First-principles data

Within HSE06+D3(BJ), the (100) surface of In3P2Sb in I-4m2, #119 (film thickness 8.6 Å) is found to have an ionization potential of 5.08 eV.
Within GGA-PBEsol, the (100) surface of KLi2PS4 in I-42m, #121 (film thickness 13.0 Å) is found to have a computed band gap of 2.46 eV.
A Cu_i× center in Zr3Ge3N8 in C2, #5 (28-atom supercell) was studied in GGA-PBE, where its largest shift of a host atom equals 0.256 Å.
Within GGA-PBEsol, the (11-20) surface of w-boron nitride in P6_3mc, #186 (film thickness 12.8 Å) is found to have a computed smallest direct gap of 4.233 eV. As measured, BN (hexagonal layered, P63/mmc) has a smallest direct gap of 6.36 eV (film, 300 K, photocurrent excitation spectroscopy).
Within r²SCAN, a V_O× center (site 6 of 8) in Ti3GeO8 in Cm, #8 (36-atom cell, μi = μi(pure element)) is found to have a formation energy of 5.45 eV.
A Ga_i× center in ordered InGa0.5Al0.5O3 in P-6m2, #187 (30-atom supercell) was studied in GGA-PBE, where its largest shift of a host atom equals 1.076 Å.
ordered WGe0.5Si1.5 in P4mm, #99 was studied in GGA-PBE (remark: without LO-TO splitting), where its highest zone-center phonon frequency equals 425 cm⁻¹.
TiSbSe2Te2 in Pm was studied in GGA-PBE, where its density of states within about 0.2 eV of the Fermi level equals 0.376 states/eV per atom.
A two-dimensional (2D) nanosheet of Ta2PdS6 in C2/m, #12 (layer number N = 1) was studied in PET-MAD-S 1.6 (machine-learned potential) (remark: doubtful: it includes the strain energy of another functional's geometry), where its formation energy equals -0.99 eV per atom.
A sheet of CrAlO2Cl2 in Pmm2 (1 layer) was studied in rev-vdW-DF2 (remark: doubtful), where its electron affinity equals 4.89 eV.
Within GGA-PBE, a (100) slab of dimanganese arsenide (Mn2As) (roughly 7 Å in thickness, outermost Mn sites occupied by Fe) is found to have a density of states within about 0.2 eV of the Fermi level of 0.812 states/eV per atom, a spin polarisation near the Fermi level of -13.85 % and a largest spin moment on one atom of 3.200 μB.
Al6PN2As3 in P31m, #157 was studied in DFT-LDA, where its computed band gap equals 0.00 eV.